First-principles data

L12 TmIn3 | SCAN+rVV10 | average volume per atom: 23.7 Å3/atom; vs experiment: volume 23.53 Å³/atom (diffraction)
BaSrPtO3 (C2/m), (100) surface, 12.9 Å film | r²SCAN | calculated lowest direct band-gap energy E_dir: 1.244 eV
HfPd2Ag (P4/mmm, no. 123) | r²SCAN | electronic density of states near the Fermi level (within about 0.2 eV): 0.300 states/eV per atom | average band velocity magnitude at EF: 7.139 10⁵ m/s
CdHgZn2Te4 (Amm2), In substituting for Hg, 1 in 4 | optB86b-vdW | calculated highest occupied to lowest unoccupied eigenvalue gap: 0.000 eV
HfTeHI (R3m, no. 160), ultrathin sheet, 2-layer | DFT-LDA (remark: doubtful) | E_vac − E_CBM: 2.61 eV
Hf5Ge3 (P63/mcm), Nb substituting for Hf (8-fold site), 1 in 20 | HSE | ΔE_sub: -0.18 eV
Ba2Sr3Pd (Immm, no. 71), (100)-oriented surface, t_film = 8.8 Å | rev-vdW-DF2 (remark: doubtful: it includes the strain energy of another functional's geometry) | surface energy γ: 0.49 J/m²
KAsSeO6 (P312) | HSEsol | calculated widest band gap in the vicinity of the Fermi level: 4.687 eV | calculated highest occupied to lowest unoccupied eigenvalue gap: 4.687 eV
TiAl5 (C2/m, no. 12), Ga incorporated on the Al sublattice (GaAl) (site 1 of 3), substitution level 1/30 | r²SCAN | electronic density of states near the Fermi level (within about 0.4 eV): 0.584 states/eV per atom
Cu3Au-type TiPt3, (311)-oriented surface, t_film = 4.7 Å | r²SCAN | workfunction: 4.88 eV; vs experiment: TiPt3 (Pm-3m): work function 5.02 eV (single crystal, (111) face, ultraviolet photoelectron spectroscopy)
Y6PtTe3S2 (C2/m, no. 12) | BEEF-vdW | electronic density of states near the Fermi level (within about 0.4 eV): 0.479 states/eV per atom
La3NTeSe (P21/m) | PET-OMat-S (machine-learned potential) | ΔHf: -1.65 eV atom⁻¹
Ta3W4Cr (P4/mmm, no. 123) | PET-OMat-S (machine-learned potential) | G_Hill: 79.74 GPa | VRH Young's modulus: 216.1 GPa | second-order elastic constant C11: 378.2 GPa | second-order elastic constant C12: 186.0 GPa | second-order elastic constant C13: 183.8 GPa | second-order elastic constant C33: 368.6 GPa
YAu3 (Pmmn) | GGA-PBEsol | ΔHf: -0.73 eV atom⁻¹
VNbO4 (Pmma, no. 51), Co incorporated on the vanadium sublattice (Co_V), substitution level 1/4 | optB88-vdW (remark: doubtful: the moment doesn't fit the electron count, so bands are partly filled on this k-mesh) | M_tot per cell: 6.997 μ_B | largest local magnetic moment (spin contribution): 2.199 μ_B
TiCoNiZn (F-43m, no. 216), neutral Zn-site vacancy (VZn), 32-site supercell | DFT-LDA | electronic density of states near the Fermi level (within about 0.4 eV): 0.741 states/eV per atom
TaWN2 (Cmc21) | r2SCAN+D3(BJ) | electronic density of states near the Fermi level (within about 0.2 eV): 0.419 states/eV per atom
MoNi2Si2 (P4/mbm), (100) surface, 6.7 Å film | GGA-PBEsol | electronic density of states near the Fermi level (within about 0.2 eV): 0.653 states/eV per atom
Sn2Si3C2Ge3 (C2, no. 5), Fe incorporated on the Sn sublattice (FeSn), substitution level 1/6 | BLYP (remark: doubtful: it includes the strain energy of another functional's geometry) | ΔE_sub: 0.26 eV
YCuAl (P-62m, no. 189), neutral Cu-site vacancy (VCu) (next to 6 Al and 3 Y), 27-site supercell | r2SCAN+rVV10 | electronic density of states near the Fermi level (within about 0.4 eV): 0.522 states/eV per atom
Cu4SnGeTe6 (Cm) | r²SCAN | electronic density of states near the Fermi level (within about 0.4 eV): 0.186 states/eV per atom | E_mix (ref. Cu2SnTe3 and Cu2GeTe3, both Cm): 2.662 meV/atom
InAlP2 (I-42d, no. 122), Zn incorporated on the In sublattice (ZnIn), substitution level 1/8 | GGA-PBEsol | ΔE_sub: 0.82 eV
LaNi2GeN (C2/c, no. 15) | r²SCAN | lattice constant a: 3.681 angstrom | length of lattice vector b: 11.35 angstrom | c lattice constant: 6.987 angstrom
Pb5SnS3Se3 (Pmm2, no. 25), Cl incorporated on the S sublattice (ClS) (site 1 of 3), substitution level 1/12 | r²SCAN | calculated widest band gap in the vicinity of the Fermi level: 0.359 eV | calculated highest occupied to lowest unoccupied eigenvalue gap: 0.000 eV
Sr2RuGa6 (P-3, no. 147), Cd incorporated on the Ga sublattice (CdGa), substitution level 1/18 | r²SCAN | electronic density of states near the Fermi level (within about 0.4 eV): 0.426 states/eV per atom
Sc4Ru3Si (P4/mmm, no. 123), (110)-oriented surface, t_film = 11.4 Å | r²SCAN | calculated energy gap: 0.00 eV
BaNiSi (P4/nmm, no. 129), (100)-oriented surface, t_film = 4.0 Å | MACE-MPA-0 (machine-learned potential) | surface energy γ: 0.63 J/m²
Nb2CN (P-6m2, no. 187), neutral N-site vacancy (VN) (site 1 of 2), 48-site supercell | r²SCAN | average outward relaxation of the first-neighbor shell around the defect: 0.031 angstrom | maximum host-atom displacement Δr_max: 0.035 angstrom
Ca5CoO6 (C2/m, no. 12) | r²SCAN | lattice constant a: 5.753 angstrom | length of lattice vector b: 9.996 angstrom | c lattice constant: 5.749 angstrom
Fe2PtPdSi2 (P4mm, no. 99), Mn incorporated on the Fe sublattice (MnFe), substitution level 1/8 | HSE (remark: doubtful: the cell isn't fully relaxed) | electronic density of states near the Fermi level (within about 0.4 eV): 0.301 states/eV per atom | spin polarisation near the Fermi level: -14.69 % | M_tot per cell: 20.46 μ_B | largest local magnetic moment (spin contribution): 3.788 μ_B
Sr2NiGe (R3m, no. 160), Al incorporated on the Ge sublattice (AlGe), substitution level 1/7 | r²SCAN | lattice constant a: 4.227 angstrom | c lattice constant: 24.59 angstrom | mean dopant-site bond length (CN = 3): 2.448 angstrom | relative change in mean atomic volume: -0.032 %
Ca2Pd2In3 (C2/m, no. 12), (110)-oriented surface, t_film = 8.0 Å | HSE (remark: doubtful: it includes the strain energy of another functional's geometry) | surface energy γ: 0.99 J/m²